trigonal NiZnInBi (P3m1) (+1.5% biaxial strain in (0001), no Poisson relaxation) was studied in DFT (LDA), where its mean density of states in a window of roughly ±0.2 eV centred on E_F equals 0.394 states/eV per atom, its mean Fermi speed equals 8.042 10⁵ m/s, its ΔE vs. the undeformed cell equals 5.153 meV/atom and its mean in-plane stress σ_∥ (positive = tensile) equals 2.733 GPa.
Within DFT (r2SCAN), WCrO6 (P4/mmm) (-2% biaxial strain in the (001) plane) is found to have a total magnetic moment per atom of 0.0 μB/atom.
tetragonal ordered Hf₀.₅Zr₀.₅O₂ (P4̄m2) (+1.12% shear deformation between [110] and [001]) was studied in SevenNet-0+D3(BJ) (machine-learned potential), where its ΔE vs. the undeformed cell equals 0.049 meV/atom and its σ_shear equals 0.130 GPa.
Within HSE06@PBE, tetragonal Na₂CdSnTe₄ (I4̄2m) is found to have a theoretical E_gap of 0.8 eV.
Within LAK, B2 TiRu (Pm3̄m) is found to have a mean density of states in a window of roughly ±0.2 eV centred on E_F of 0.216 states/eV per atom and a mean Fermi speed of 6.634 10⁵ m/s.
A sheet of LaYTe6 (+1.5% biaxial strain in its plane) was studied in DFT-PBEsol, where its work function φ equals 5.1 eV.
rhombohedral CrFeCu₄Ge₂ (R3̄m) was studied in PET-OMat-S (machine-learned potential), where its mean atomic volume equals 13 Å^3/atom.
Within DFT-PBE, tetragonal MnFeNi₄Pt₂ (P4̄m2) is found to have a mean density of states in a window of roughly ±0.2 eV centred on E_F of 0.670 states/eV per atom, a spin polarization near E_F of -33.11 % and a max. atomic spin moment m_s of 3.461 μ_B.
Within DFT (r2SCAN), orthorhombic Ti₂TaVSi₄ (Pmmm) (-1.5% [010] uniaxial strain) is found to have an a of 3.520 Å, a lattice constant b of 4.327 Å, a unit-cell edge length c of 7.485 Å, a ρ of 6.408 g/cm³, an average distance from each atom to its closest neighbor of 2.549 Å and a shortest bond length from Ta to its first coordination sphere of 2.613 Å.
Within DFT (LDA), a sheet of WMoS4 (-1% biaxial strain in its plane) is found to have an electron affinity of 4.2 eV.
Within DFT (r2SCAN), orthorhombic Pb₃HfZr₂O₉ (Cmmm) is found to have a ρ of 8.727 g/cm³, an average distance from each atom to its closest neighbor of 2.194 Å, an a of 5.863 Å, a lattice constant b of 17.69 Å, a unit-cell edge length c of 4.134 Å and a Zr-site bond length averaged over the 6 nearest neighbours of 2.081 Å.
Experiment gives NaBr (Fm-3m) a volume of 26.64 Å³/atom (diffraction). rock-salt NaBr (Fm-3m) was studied in DFT-PBE, where its mean atomic volume equals 27 Å^3/atom.
Measurements on WSSe (P3m1) find an optical gap of 1.9 eV (film, 1 layer, 0 K, photoluminescence). Within HSE06+D3(BJ), 2H-WSSe is found to have a theoretical E_gap of 1.3 eV.
Within rev-vdW-DF2, monoclinic AlB₄N₃As₂ (Cm) (at 4 gigapascals) is found to have a mean atomic volume of 12 Å^3/atom.
rhombohedral Ti₂CN (R3̄m) (+2.25% shear deformation between [0001] and [112̄0]) was studied in DFT (r2SCAN), where its average distance from each atom to its closest neighbor equals 2.120 Å, its shortest bond length from C to its first coordination sphere equals 2.119 Å and its maximum first-shell C–neighbour separation r_max equals 2.146 Å.
tetragonal GeHf₅N₈ (I4̄) (under biaxial strain of -0.75% in the (001) plane) was studied in DFT-PBE, where its conduction-band effective mass equals 0.67 mₑ.